Calculated properties

* KTlCl2 [P-3m1], (10-10) face, 15.0 Å slab: PBE+D4 computed smallest direct gap 3.703 eV
* ordered MgSe0.4Te0.6 [C2/m], (100) face, 9.2 Å slab: PBE0@PBE computed smallest direct gap 3.018 eV
* ordered Mg0.5Cd0.5Te [R3m]: r2SCAN+rVV10 computed smallest direct gap 1.714 eV
* ordered Mg0.5Zn0.5O [Cm]: PBE+D3 computed smallest direct gap 1.867 eV [measured: Mg0.5Zn0.5O (alloy, P63mc): band gap 4.5 eV (film)]
* Li2TeO3 [C2/c]: HSE06@PBE computed smallest direct gap 4.837 eV
* Mg2PCl [P-6m2], (11-20) surface, 11.2 Å film: r2SCAN+rVV10 computed smallest direct gap 2.093 eV
* LiInO2 [I41/amd], (100) surface, 4.3 Å film: PBEsol computed smallest direct gap 2.080 eV
* chalcopyrite CuInSe2 [I-42d], (110) surface, 6.1 Å film: HSE06 computed smallest direct gap 1.858 eV [measured: bulk CuInSe2 (chalcopyrite, I-42d): band gap 1.02 eV]
* 2H-tungsten ditelluride, two-dimensional crystal, 3-layer-thick film: vdW-DF-cx computed smallest direct gap 1.017 eV
* alpha-germanium selenide [Pnma], two-dimensional crystal, 2-layer-thick film: rev-vdW-DF2 computed smallest direct gap 1.003 eV [measured: GeSe (Pnma): smallest direct gap 1.52 eV (nanostructure, 4 layers, diffuse reflectance)]
* CaMgC2N4 [C2/m], (010) face, 8.6 Å slab: HSE06@PBE computed smallest direct gap 4.191 eV
* gallium(III) sulfide [R-3]: HSE06@PBE computed smallest direct gap 1.561 eV [measured: Ga2S3 (Cc): band gap 3.2 eV]
* ordered In0.5Ga0.5P [Pmn2_1], (100) face, 8.0 Å slab: HSE06@PBE computed smallest direct gap 2.038 eV [measured: bulk In0.5Ga0.5P (alloy, F-43m): band gap 1.9 eV (298 K, direct, random alloy (disordered Ga/In))]
* MoSSe [P-3m1], sheet, 2 layers: revPBE computed smallest direct gap 1.639 eV
* Sn3S4Se2 [C2/m], two-dimensional crystal, 1 ML: PBE0@PBE computed smallest direct gap 2.387 eV
* Cd2PCl, (11-20)-cut slab, about 9 Å thick, orientation given in the ordered crystal's axes, with arsenic in place of the outermost phosphorus: HSE06@PBE computed smallest direct gap 1.592 eV
* zinc metastannate [C2/m], (001) face, 22.9 Å slab: WC computed smallest direct gap 1.543 eV [measured: bulk ZnSnO3 (R-3): band gap 3.7 eV (powder, optical absorption)]
* α-HGaO2: HSE06@PBE computed smallest direct gap 5.381 eV [measured: HGaO2 (Pnma): band gap 4.9 eV (nanostructure, UV-vis absorption)]
* AgLiCl2 [R-3m], (10-10) face, 6.5 Å slab: r2SCAN computed smallest direct gap 1.751 eV
* ordered InP0.5Sb0.5 [P3m1], (11-20) face, 6.6 Å slab: PBEsol computed smallest direct gap 1.026 eV
* Ga2NAs [R3m], (11-20) face, 5.4 Å slab: PBEsol computed smallest direct gap 0.533 eV
* alpha-molybdenum trioxide [Pnma], two-dimensional crystal, 1 ML: PBE0@PBE computed smallest direct gap 4.829 eV [measured: MoO3 (orthorhombic alpha-MoO3, Pnma): smallest direct gap 3.2 eV (nanostructure, diffuse reflectance spectroscopy)]
* SrZn2AsSb [P3m1], (11-20) face, 4.3 Å slab: PBE computed smallest direct gap 1.480 eV
* NaBiSSe [R3m], (11-20) surface, 4.1 Å film: HSE06@PBE computed smallest direct gap 3.061 eV